a hydrogen-like model (on r2SCAN+rVV10's band mass) predicts that interstitial Na in ordered In0.75Ga0.25Sb (P-43m, no. 215) (remark: a hydrogen-like estimate) has a defect donor level below the conduction band edge of 0.00 eV and an energy separation between the deepest defect level and the nearest band edge of 0.00 eV.

r2SCAN gives a dilute Ge solute in HfTa5C5 (C2/m) a dilute heat of solution of Ge of 3.60 eV, a heat of solution of germanium at its solubility limit of 3.72 eV and a Ge-induced volume change per dopant atom of 11.9 Å^3.

r2SCAN+rVV10 predicts that HfNiBi (F-43m) has a cell volume per atom of 19.8 Å3/atom.

r2SCAN gives CaFe2O4-type BaGd2O4 a bulk modulus B0 of 117 GPa.

r2SCAN predicts that the (110) surface of chalcopyrite ZnSiAs2 (I-42d) (remark: on (110), nearest to As and Si) has an activation barrier Ea for dissociative adsorption of H2(g) calculated with the r2SCAN functional of 0.829 eV and a transition-state energy ETS for dissociative adsorption of H2 (r²SCAN) of 0.83 eV.

PBEsol predicts that Hf3Sb (I-4, no. 82) has a cell volume per atom of 21.7 Å3/atom.

r2SCAN gives Mg3Co2O7 (P2/c, no. 13) a cell volume per atom of 9.4 Å3/atom.

BEEF-vdW, on RPBE's structures predicts that a (001) slab of C11b FeAl2 has a ΔE_ads of O* (DFT, BEEF-vdW) of -1.70 eV.

r2SCAN+rVV10, against HSE06's band edges gives Pd on In's site in CuAu-ordered InGaSb2 (P-4m2) an acceptor ionisation energy (EA − EV) of 0.25 eV and an energy separation between the deepest defect level and the nearest band edge of 0.15 eV.

RPBE gives a (100) slab of TiCoNi2 (Amm2, no. 38) (remark: on the TiCoNi2 side of (100), next to Co, Ni and Ti) a RPBE activation energy for N2* dissociation of 1.26 eV, a RPBE activation energy for N2 dissociation from the gas phase of 0.74 eV, a dissociative chemisorption energy of N2 with fragments on neighbouring sites at the RPBE level of 0.38 eV and a RPBE transition-state energy for N2 dissociation of 0.74 eV.

r2SCAN predicts that a (100) slab of HfWO4 (P-1, no. 2) has a surface energy of 1.56 J/m2.

HSE06 gives Ag2CdSiS4 (Pc, no. 7) a computed bandgap energy of 2.59 eV. In experiments on Ag2CdSiS4 (Pmn21), the band gap is 2.56 eV (powder, diffuse reflectance).

r2SCAN gives a (001) slab of Pr4Cu3Bi8 (P-42m, no. 111) (remark: perhaps lowered by a distortion) a surface energy of 0.70 J/m2.

PBEsol predicts that the (001) surface of NbPt3 (Pmmn) has a surface energy of 2.11 J/m2.

r2SCAN predicts that Zn2SeS (P-4m2) has a cell volume per atom of 21.1 Å3/atom.

r2SCAN predicts that KNa2NiO2 (I4/mmm) has a formation enthalpy of -1.22 eV/atom.